Simulation summary

crystal & symmetry & system & lab value & method & remark & result \\
\hline
TiO$_2$ (titanium dioxide) & #62 & (010) face, t$_{film}$ = 7.5 Å & TiO2 (anatase, I41/amd): ionisation energy = 7.3 eV (valence band maximum relative to vacuum) & DFT-HSE06 & - & ionization potential 8.82 eV \\
ordered In$_{0.25}$Ga$_{0.75}$N & #7 & $\mathrm{C_{N}}$ (site 4 of 4), x_C = 12.5% & - & DFT-PBE & doubtful & M$_{tot}$ per cell 0.454 μ_B; largest local spin magnetic moment μ$_{spin}$ 0.105 μ_B \\
wurtzite AlAs & P63mc & (11-20) surface, 12.1 Å film & AlAs (F-43m): electron affinity = 3.5 eV (approximate value) & DFT-PBE & - & electron affinity (EA) 3.82 eV \\
TiZrHfN$_3$ & #5 & - & - & DFT-PBEsol & - & N(E) within ~0.4 eV of E$_F$ 0.390 states/eV per atom \\
CuTe$_2$I(110) slab & #14 & t$_{film}$ = 8.0 Å & bulk CuTe2I (P21/c): optical gap = 1.2 eV (single crystal, 298 K, spectral reflectance) & DFT-HSE06 & doubtful: the step to a band edge, which was taken from another method's bands, may not hold here & calculated band gap E$_g$ 0.31 eV \\
Sb2Se2S & - & sheet & - & DFT-PBEsol & doubtful & electron affinity (EA) 4.58 eV \\
Ga2AlP3 & P3m1 & (11-20) surface, 3.8 Å film & - & WC & doubtful: it includes the strain energy of another functional's geometry & surface formation energy 0.78 J m-2 \\
Ta2AsP & Imm2 & (010) surface, 10.1 Å film & - & PET-OMat-S (machine-learned potential) & - & surface formation energy 2.46 J m-2 \\
ordered Ba$_2$MgInSi$_{1.5}$Ge$_{0.5}$ & #42 & neutral $\mathrm{V_{In}}$, 24-atom supercell, referenced to the pure elements & - & DFT-PBEsol & - & defect formation enthalpy ΔH$_f$ 1.59 eV \\
TaNbO5 & Pm & neutral Ta interstitial, 28-atom cell & - & DFT (LDA) & doubtful: the moment doesn't fit the electron count, so bands are partly filled on this k-mesh & M$_{tot}$ per cell 0.850 μ_B; largest local spin magnetic moment μ$_{spin}$ 0.116 μ_B \\
Ga$_2$InN$_3$(100) slab & #36 & t$_{film}$ = 14.9 Å & - & DFT-PBEsol & - & surface formation energy 1.75 J m-2 \\
CuFe & #123 & - & - & vdW-DF-cx & - & average volume per atom 11.4 Å^3/atom \\
Nb$_3$O$_7$F & #65 & - & band gap = 3.39 eV (powder, UV-Vis diffuse reflectance) & DFT (LDA) & - & calculated band gap E$_g$ 1.46 eV \\
TiSTe & P3m1 & - & - & rVV10 & - & unit-cell parameter a 3.622 angstrom; unit cell dimension c 6.310 angstrom; crystal density 4.807 g/cm3; mean nearest-neighbour (NN) spacing 2.560 angstrom; mean layer spacing 6.310 angstrom \\
AuBe5-type Ni$_5$Hf & - & - & a = 6.69 Å (fcc) & DFT-PBEsol & - & unit-cell parameter a 6.579 angstrom \\
Al3GaO6 & R3 & Mo substituting for Al (site 3 of 3), 1 in 12 & - & PBE0@PBE & - & calculated energy separation between the highest filled and lowest empty states 3.800 eV; M$_{tot}$ per cell 3 μ_B; largest local spin magnetic moment μ$_{spin}$ 2.356 μ_B \\
α-lead fluoride(001) slab & - & t$_{film}$ = 15.7 Å & - & DFT-PBE & - & surface formation energy 0.16 J m-2 \\
MoSeTe & #6 & - & - & PET-OMAD-S+D3(BJ) (machine-learned potential) & - & average volume per atom 21.0 Å^3/atom \\
ordered Sr$_{0.5}$Ca$_{0.5}$SnO$_3$ & #121 & - & - & MACE-MPA-0 (machine-learned potential) & - & enthalpy of formation -2.36 eV/atom \\
alpha-iron(001) slab & - & t$_{film}$ = 7.1 Å & - & DFT (LDA) & - & net magnetic moment μ 2.55 μ_B/atom \\
ordered Sc$_{0.5}$Al$_{0.5}$N & #156 & $\mathrm{Si_{Al}}$, x_Si = 25% & - & DFT-PBE & - & calculated largest gap near E$_F$ 2.323 eV; calculated energy separation between the highest filled and lowest empty states 0.000 eV \\
NaAgP4Bi2Se12 & P1 & - & - & optB88-vdW & doubtful: it includes the strain energy of another functional's geometry & enthalpy of formation -0.23 eV/atom \\
SnO$_2$ (tin dioxide) & - & slab model of the (100) surface, ≈12 Å thick, O → S substitution at the outermost O sites & - & DFT-HSE06 & - & ionization potential 6.58 eV \\
CoRhAs(010) slab & #62 & t$_{film}$ = 5.7 Å & - & DFT-PBE & - & E$_{vac}$ − E$_F$ 4.79 eV \\
ZnCuSe$_2$(11$\bar{2}$0) slab & #160 & t$_{film}$ = 7.8 Å & - & PBE+D3(BJ) & doubtful: it includes the strain energy of another functional's geometry & surface formation energy 0.65 J m-2 \\
ordered In$_{0.4}$Ga$_{0.6}$P & #44 & - & - & WC & - & harmonic average of the effective mass of holes over crystal directions 0.162 mₑ \\
Ni$_5$MnCo$_6$Fe$_4$ & #69 & - & - & DFT-PBEsol & - & net magnetic moment μ 1.62 μ_B/atom \\
NaZnP & P4/nmm & (100) surface, 10.0 Å film & - & SevenNet-l3i5+D3(BJ) (machine-learned potential) & - & surface formation energy 0.74 J m-2 \\
KCl (potassium chloride) & - & slab model of the (110) surface, approximately 11 Å thick & - & PBE0@PBE & - & electron affinity (EA) 0.91 eV \\
ordered PbTe$_{0.5}$S$_{0.5}$(11$\bar{2}$0) slab & #166 & t$_{film}$ = 4.4 Å & - & HSEsol & - & calculated band gap E$_g$ 2.11 eV \\
In6Te3Se2S & - & sheet & - & DFT-r2SCAN & - & mean nearest-neighbour (NN) spacing 2.689 angstrom; distance between the outermost atomic planes 5.712 angstrom; unit-cell parameter a 4.168 angstrom; unit-cell edge length b 21.55 angstrom; average distance from Se to its 3 nearest neighbors 2.667 angstrom; average distance from S to its 3 nearest neighbors 2.572 angstrom \\
Cd$_3$Sc & #194 & neutral $\mathrm{V_{Sc}}$, Cd-rich case, periodic cell with 24 atoms & - & DFT-PBE & doubtful: it includes the strain energy of another functional's geometry & defect formation enthalpy ΔH$_f$ 0.37 eV \\